compound & space group & theory & result & expt. \\
\hline
Fe$_3$Te$_3$O$_{14}$ & #1 & r2SCAN+U & atomic volume 10.9 Å³ per atom & - \\
Fe$_3$Ni$_4$Sb$_4$ & #121 & r²SCAN & maximum local magnetic moment 3.27 μB; magnetisation μ$_{0M}$ 0.72 T; abs(P(E$_F$)) 43 %; FM stabilisation energy against the most favourable competing order 34 meV per magnetic atom & - \\
LaAlTeO$_6$ & #163 & r2SCAN+rVV10 & ΔH$_f$ -2.64 eV atom⁻¹ & - \\
BaSnF4 & P4/nmm & r2SCAN+rVV10 & density 5.49 g cm⁻³; energy relative to the most stable decomposition products -40 meV atom⁻¹; E$_{coh}$ per atom 4.93 eV atom⁻¹ & density = 5.15 g/cm³ (tetragonal, X-ray density) \\
K$_2$HgGeSe$_4$ & #121 & r²SCAN & density 4.94 g cm⁻³; energy relative to the most stable decomposition products -1 meV atom⁻¹; E$_{coh}$ per atom 2.85 eV atom⁻¹ & - \\
δ-ZrH2 & Fm-3m & r²SCAN & computed E$_{gap}$ 0.00 eV & - \\
CeCuGe & P63/mmc & GGA-PBE & magnetization M 0.32 μB/atom & saturation moment per atom = 0.4 μB (powder, 4.2 K, magnetization to 35 T extrapolated to zero field) \\
RbCaO$_3$(O$_2$)$_2$ & #6 & r²SCAN & atomic volume 14.5 Å³ per atom & - \\